Simulation summary

At the SevenNet-l3i5 (machine-learned potential) level, Li$_{2}$AgSc (space group Fm$\bar{3}$m, no. 225) (in the ScAgZn$_{2}$ lattice) shows a bulk modulus K of 48 GPa.
At the DFT (PBEsol) level, InGa3As3Sb (space group P3m1) (on the lattice of InGa3P3Sb) shows a mean nearest-neighbor separation of 2.436 Å and an average As-site bond length (4 nearest neighbors) of 2.462 Å.
According to SevenNet-l3i5 (machine-learned potential), scheelite ZrGeO$_{4}$ (sheared by +4.5% between the [100] and [001] axes) has a ΔE vs. the undeformed cell of 4.428 meV/atom and a τ of 2.892 GPa.
At the DFT (r2SCAN) level, InPd$_{2}$Zr$_{2}$P (space group I$\bar{4}$2d, no. 122) (ε$_{biax}$ = +1.5% in the (100) plane) shows a cell volume per atom of 20.1 Å³ per atom.
According to MACE-MPA-0 (machine-learned potential), InAg$_{4}$Pt (space group P$\bar{6}$m2, no. 187) has a lowest optical-branch frequency at the BZ center (negative for an imaginary mode) of -46.61 1/cm.
According to r²SCAN+D3(BJ), LaFCl2 (space group R3m) (+1.5% uniaxial strain along [1-100]) has a cell volume per atom of 23.9 Å³ per atom.
According to BLYP, MgHgCdTe$_{3}$ (space group I4mm, no. 107) (pressurized to 1 GPa) has an electronic density of states near the Fermi level (within about 0.2 eV) of 0.352 states/eV per atom.
As measured, unstrained GaCuSr2O3S (P4/nmm) has a band gap of 2.43 eV (powder, diffuse reflectance). According to hybrid DFT (HSE06), GaCuSr$_{2}$O$_{3}$S (space group P4/nmm, no. 129) (sheared by +5.4% between the [001] and [110] axes) has a theoretical minimum direct energy gap of 2.022 eV, a m$_{h}$* (harmonic average over directions) of 1.003 m_0, a ΔE vs. the undeformed cell of 8.128 meV/atom and a τ of 3.268 GPa.
At the rVV10 level, SnSeTe (space group C2/m, no. 12) shows a mass per unit volume of 6.065 g/cc, a mean nearest-neighbor separation of 2.927 Å, a lattice constant a of 13.13 Å, a b-axis length of 4.231 Å, a c of 7.348 Å and a conventional-cell β of 119.2 deg.
According to PET-OMat-S (machine-learned potential), SnCoNb (space group P$\bar{6}$2m, no. 189) has a lowest optical-branch frequency at the BZ center (negative for an imaginary mode) of -93.29 1/cm.
At the DFT-LDA level, WMoZrO$_{8}$ (space group Cm, no. 8) (pressurized to 6 GPa) shows a theoretical minimum direct energy gap of 3.172 eV.
According to HISS, CaCo2Sn2 (space group I4/mmm) has a theoretical E$_{gap}$ of 0.00 eV.
Experiment gives C18H10Cl2O2S2 (P-1) an optical gap of 2.08 eV (295 K, optical spectroscopy). At the rVV10 level, C$_{18}$H$_{10}$Cl$_{2}$O$_{2}$S$_{2}$ (space group P$\bar{1}$, no. 2) shows a theoretical minimum direct energy gap of 1.244 eV.
According to r²SCAN+SOC, Hf2WAl2Ga (space group C2/m) (+6.75% shear strain between [001] and [010]) has an electronic density of states near the Fermi level (within about 0.2 eV) of 0.572 states/eV per atom.
At the hybrid DFT (HSE06) level, PdSrO$_{3}$ (space group P6$_{3}$/mmc, no. 194) shows a theoretical minimum direct energy gap of 3.535 eV and a m$_{h}$* (harmonic average over directions) of 2.156 m_0.
Experimentally, Cr3Ir (Pm-3n) at ambient pressure has a volume of 12.85 Å³/atom (diffraction). At the rMS-RPBEl level, Cr3Ir (space group Pm-3n) (at 5 GPa) shows a cell volume per atom of 11.9 Å³ per atom.
According to DFT (PBEsol), Mo$_{6}$Ti$_{7}$ (space group R$\bar{3}$m, no. 166) (ε$_{biax}$ = +0.75% in the (0001) plane) has a cell volume per atom of 16.4 Å³ per atom.
According to WC, Co2ZnSn4 (space group R-3m) has an electronic density of states near the Fermi level (within about 0.2 eV) of 0.510 states/eV per atom.
According to MACE-MPA-0 (machine-learned potential), BiBa$_{4}$O$_{6}$ (space group R$\bar{3}$c, no. 167) has a formation energy of -2.32 eV/atom.
At the optB88-vdW level, C$_{10}$H$_{7}$As$_{3}$ (space group P$\bar{1}$, no. 2) (remark: doubtful: it includes the strain energy of another functional's geometry) shows a formation energy of 0.32 eV/atom.
According to MACE-MPA-0 (machine-learned potential), HgPb$_{2}$Te$_{3}$ (space group Immm, no. 71) has a formation energy of -0.27 eV/atom.
At the r²SCAN+D3(BJ) level, C14H4S12 (space group P-1) (-1% biaxial strain in the (001) plane) shows a ΔE vs. the undeformed cell of 0.026 meV/atom and an average in-plane stress (tensile positive) of -0.267 GPa.
At the DFT (r2SCAN) level, HgTa$_{3}$N (space group Cmcm, no. 63) shows an electronic density of states near the Fermi level (within about 0.2 eV) of 0.407 states/eV per atom.
According to DFT (PBEsol), Pt$_{7}$Mn (space group I4/mmm, no. 139) (+1.5% uniaxial strain parallel to [001]) has a mass per unit volume of 19.83 g/cc and a mean strain normal to the load axis of -0.552 %.
According to DFT (PBEsol), ordered Hg$_{0.125}$Cd$_{0.375}$Zn$_{0.5}$Te (space group R3m, no. 160) (sheared by +3.6% between the [0001] and [1$\bar{1}$00] axes) has a conduction-band effective mass of 0.05 m_0.
At the MACE-MPA-0 (machine-learned potential) level, Al$_{3}$In$_{4}$P$_{4}$As$_{3}$ (space group R3m, no. 160) shows a cell volume per atom of 25.1 Å³ per atom.
In experiments on RuLuBa2O6 (Fm-3m), the ordered moment is 2.43 μB (powder, for Ru, 5 K, elastic neutron scattering). At the DFT (r2SCAN) level, RuLuBa$_{2}$O$_{6}$ (space group Fm$\bar{3}$m, no. 225) (P$\bar{1}$ symmetry prior to optimization) (remark: not the ground state) shows a maximum local spin moment of 2.037 Bohr magnetons and a ΔE relative to Fm$\bar{3}$m of -0.02 meV/atom.
At the optB88-vdW level, Sb$_{3}$S$_{4}$ (space group R$\bar{3}$m, no. 166) shows a cell volume per atom of 25.0 Å³ per atom.
At the DFT-LDA level, HfCu2 (space group I4/mmm) shows a theoretical E$_{gap}$ of 0.00 eV.
At the SCAN+rVV10 level, PdMnSeS$_{3}$ (space group Cm, no. 8) (-0.8% uniaxial strain parallel to [010]) shows a cell volume per atom of 19.1 Å³ per atom.
Measurements on RuSrO3 (orthorhombic perovskite, Pnma) find a saturation moment per atom of 0.32 μB (single crystal, magnetization). According to DFT (PBEsol), tetragonal RuSrO$_{3}$ (space group I4/mcm, no. 140) has a net spin moment of 0.33 μB/atom.
At the DFT (PBEsol) level, LaAgRb$_{2}$Cl$_{6}$ (space group Fm$\bar{3}$m, no. 225) (ε$_{biax}$ = +1.5% in the (110) plane) shows a theoretical E$_{gap}$ of 3.25 eV.